Computed values

Formula; Symmetry; Case; Functional; Remark; Electron work function [eV]; measured
delta-hafnium nitride; -; (001) face, 13.5 Å film; BLYP; -; 1.67; HfN (Fm-3m): work function 3.7 eV
dhcp cobalt; -; (0001) face, 18.2 Å film; DFT (PBE); -; 4.96; Co (hcp, P63/mmc): work function 5.1 eV ((0001) face, 300 K, photoemission)
tetragonal PtAl; #123; (110) face, 11.4 Å film; DFT (PBEsol); -; 4.93; -
Zr3Ti2N5; C2/m; (100) surface, 10.6 Å film; DFT (PBEsol); -; 2.96; -
dhcp aluminum; #194; (0001) face, 11.8 Å film; DFT (PBE); -; 4.06; Al (fcc, Fm-3m): work function 4.08 eV
ullmannite (nickel antimony sulfide); -; (001) face, 5.9 Å film; DFT (PBE); -; 4.46; -
zinc-blende hafnium carbide; -; (110) face, 5.4 Å film; DFT (PBEsol); -; 3.44; HfC (Fm-3m): work function 3.3 eV (approximate value)
MgTaN2; -; (110) film, about 9 Å thick ({100} on the underlying cubic axes); DFT (r2SCAN); doubtful; 2.56; -
Mo (molybdenum); -; (111) face, 3.6 Å film; DFT (PBE); -; 4.08; work function 4.3 eV (single crystal, (111) face, thermionic emission)
YCd2; P6/mmm; (11-20) surface, 7.4 Å film; DFT (PBE); -; 3.90; -
L11 PtCu; R-3m; (10-10) surface, 5.5 Å film; DFT (PBE); -; 5.07; -
Ag2F; P-3m1; (11-20) surface, 4.3 Å film; DFT (r2SCAN); -; 4.22; -